Simulation summary

Hf2IrAg [P4/mmm] / DFT-PBEsol / elastic Debye temperature: 227.5 K
HgGeF6 [R-3] / DFT-r2SCAN / static permittivity: 7
TiCrC2 [R3m] / PBEsol+DMFT / largest lasting moment of a d shell in the paramagnet: 0.067 μB / largest instantaneous moment of a d shell: 1.829 μB / mass enhancement of the quasiparticles: 1.113
Hf2TiMnAl3 intermetallic [P6mm], +2% strain along [11-20], no Poisson relaxation / DFT-PBEsol / density of states within about 0.2 eV of the Fermi level: 0.770 states/eV per atom / spin polarisation near the Fermi level: 32.58 % / largest spin moment on one atom: 1.703 μB / energy relative to the unstrained cell: 4.229 meV/atom / uniaxial stress, positive in tension: 3.856 GPa
InGa2As2Sb [Cm] / PBE0+SOC / volume: 27 Å³/atom
L21 MnCo2Al, +1.6% biaxial strain in (001), no Poisson relaxation / DFT (LDA) / net moment: 1.0 μB/atom; vs observed: unstrained MnCo2Al (Fm-3m): saturation moment per atom 1.002 μB (polycrystal, 4.2 K, magnetisation at 70 kOe)
yttrium lutetium tungsten oxide Y3Lu3WO12 [R3] / DFT-r2SCAN / energy of formation: -3.6 eV/atom
Cd2Si2P3As [C2] / MACE-MPA-0 (machine-learned potential) / lowest optical phonon at the zone centre (negative if imaginary): 60.30 cm⁻¹
Sr2MgZnN [P4/mmm] / DFT-HSE06 / volume: 24 Å³/atom
SnGeSiO6 [P312] / LAK / energy of formation: -2.2 eV/atom
Pb2GeSSe2 [Imm2] / HISS / mean electron mass: 0.17 m_e
chromium tantalum carbide Cr2Ta2C3 [C2/m], +3% equibiaxial strain in (010) / DFT-r2SCAN / lowest optical phonon at the zone centre (negative if imaginary): 114.0 cm⁻¹
YSc2InN4 [Pmm2] / DFT-HSE06 / theoretical smallest direct gap: 1.821 eV
Au2AgGa intermetallic [I4/mmm] / HSE03+SOC / volume: 17 Å³/atom
cesium sodium lanthanum iodide CsNa2LaI6 [R3] / PET-OMat-S (machine-learned potential) / lowest optical phonon at the zone centre (negative if imaginary): 24.21 cm⁻¹
Cd2HgAsI3 [Pm] / DFT-PBEsol / bulk modulus: 15 GPa
Na2Mg2SbAs [P4mm], superlattice period 1 + 1 / DFT-r2SCAN / theoretical band gap: 1.3 eV
CsCl-type NiMn, [111] axis strained uniaxially by +1.5% / MACE-MPA-0 (machine-learned potential) / volume: 13 Å³/atom; vs observed: unstrained NiMn (Pm-3m): volume 13.23 Å³/atom (diffraction)
barium rhenium fluoride BaReF6 [R-3] / DFT-r2SCAN / energy of formation: -3.0 eV/atom
Al2Si2SO5 [Cm] / DFT-r2SCAN (remark: doubtful) / hole mass (harmonic mean over directions): 2.116 m_e
cesium potassium cobalt selenide Cs2KCo3Se6 [C2/m] / DFT-r2SCAN (remark: doubtful) / mean electron mass: 0.43 m_e
TaNbCo6Al4 intermetallic [I4/mmm], -2.25% equibiaxial strain in (001) / DFT-r2SCAN / lattice constant a: 3.849 Å / lattice constant c: 19.12 Å / density: 8.622 g/cm³ / mean distance to the nearest neighbour: 2.459 Å / shortest distance from Ta to its first shell of neighbours: 2.661 Å / longest distance from Ta to its first shell of neighbours: 2.721 Å
strontium silver lithium silicide SrAgLiSi2 [I-4m2] / DFT-HSE06 / elastic constant C33: 90.45 GPa / elastic constant C44: 47.00 GPa / Poisson's ratio (Hill average): 0.209 / longitudinal speed of sound in a polycrystal: 5.029 km/s / transverse speed of sound in a polycrystal: 3.051 km/s / elastic Debye temperature: 368.8 K
lithium tantalum niobium oxide Li2TaNb5O16 [P1] / DFT-PBEsol / volume: 11 Å³/atom